Simulation summary

We ran DFT (r2SCAN) on LiAlO2 (lithium aluminate) (P63/mmc, hexagonal) and found that its volume is 9.7 Å³ per atom. Experiment gives LiAlO2 (P41212) a volume of 10.43 Å³/atom (345 K, diffraction).